Calculated properties

r²SCAN gives the (001) surface plane of Ni3Sn2Bi2 intermetallic in C2/m (10.5 Å film) a surface energy of 0.43 J/m^2.
GGA-PBEsol predicts that the (001) surface of scheelite SrWO4 in I41/a (11.8 Å film) has a mean distance to the closest neighbouring atom of 1.909 Å, a film thickness t from the outermost nuclear positions of 10.69 Å and a separation of the closest pair of atoms of 1.762 Å.
DFT-LDA gives an ordered Si1.5Ge0.5C(11-20) slab in P3m1 (9.8 Å film) (remark: doubtful: it includes the strain energy of another functional's geometry) a surface energy of 0.97 J/m^2.
MACE-MPA-0 (machine-learned potential) predicts that the (10-10) surface plane of PdNi2 intermetallic in P-3m1 (9.1 Å film) has a surface energy of 1.86 J/m^2.
MACE-MPA-0 (machine-learned potential) gives the (11-20) surface of PbSbAsO6 in P312 (10.4 Å film) a surface energy of 0.70 J/m^2.
GGA-PBEsol predicts that RbPb2AsBr2 in P-6m2 has a K_0 of 30 GPa.
PW91 gives ordered K0.5Na0.5I in R-3m a computed band gap of 4.02 eV.
When HgS (phase not stated) is measured, the ionisation energy is 5.9 eV (photoelectric threshold). vdW-DF-cx gives a beta-HgS(110) slab in F-43m (4.2 Å film) an E_vac − E_VBM of 5.63 eV.
GGA-PBE predicts that a neutral tin vacancy defect in ordered Sn0.125Si0.875 in P-43m (32-atom cell) has a mean outward displacement of first-shell atoms from the defect site of -0.263 Å and a maximum host-atom displacement of 0.263 Å.
When LiGeTaO5 (C2/c) is measured, the volume is 12.59 Å³/atom (diffraction). GGA-PBE predicts that LiGeTaO5 in C2/c has a volume of 12.8 Å³/atom.
PET-MAD-S 1.6 (machine-learned potential) gives cesium rubidium silver fluoride (CsRbAg2F6) in I422 (remark: doubtful) a K_0 of 65 GPa.
GGA-PBE gives a neutral N vacancy (next to 3 Ta and 3 W) in TaW2N3 in P-6m2 (24-atom cell) an electronic density of states near the Fermi level (within about 0.4 eV) of 0.391 states/eV per atom.
MACE-MPA-0 (machine-learned potential) predicts that the (100) surface plane of indium gallium aluminum arsenide (InGaAlAs3) in Imm2 (10.3 Å film) has a surface energy of 0.54 J/m^2.
Experiment gives GaS (P63/mmc) an ionisation energy of 6.5 eV. DFT-LDA gives a sheet of GaS in P-6m2 (4 layers) an E_vac − E_VBM of 5.74 eV.
GGA-PBEsol gives the (11-20) surface plane of zirconium titanium vanadium nitride (ZrTiVN3) in P3m1 (7.6 Å film) a mean distance to the closest neighbouring atom of 1.995 Å, a film thickness t from the outermost nuclear positions of 6.174 Å and a separation of the closest pair of atoms of 1.847 Å.
GGA-PBEsol predicts that an ordered GeS0.5Te0.5(010) slab in Cm (6.0 Å film) has an E_vac − E_VBM of 4.79 eV.